CuY3S3TeSe (space group P-6) | PET-OMAD-S (machine-learned potential) (remark: without LO-TO splitting) | maximum zone-center phonon frequency (no LO-TO splitting): 359 cm^-1
BaAl2SnO6 (space group R32) | DFT (PBE) (remark: doubtful: it includes the strain energy of another functional's geometry) | formation enthalpy: -2.26 eV/atom
ScTaO4 (space group Cmmm), on the lattice of AlTaO4 | DFT (PBE) | theoretical bandgap: 2.77 eV
BaBiSe2Br (space group I4mm) | SCAN | density of states within about 0.2 eV of the Fermi energy: 0.256 states/eV per atom
ordered GaP0.25As0.75 (space group Amm2), +2.4% uniaxial strain along [100] | HSE06@PBE | theoretical minimum direct band gap: 0.980 eV [measured: GaP0.25As0.75 (alloy, F-43m): band gap 1.72 eV (film, photoluminescence)]
alpha-LiAlO2 (space group R-3m) | DFT (PBEsol) (remark: without LO-TO splitting) | maximum zone-center phonon frequency (no LO-TO splitting): 714 cm^-1
MgS2 (space group R-3m), +1.5% shear strain between [0001] and [1-100] | DFT (PBE) | energy relative to the unstrained structure: 0.355 meV/atom | tangential stress: 0.352 GPa
rhombohedral GeTe | DFT (PBE) | V/N: 28.4 Å^3/atom [measured: GeTe (Fm-3m): volume 27.16 Å³/atom (diffraction)]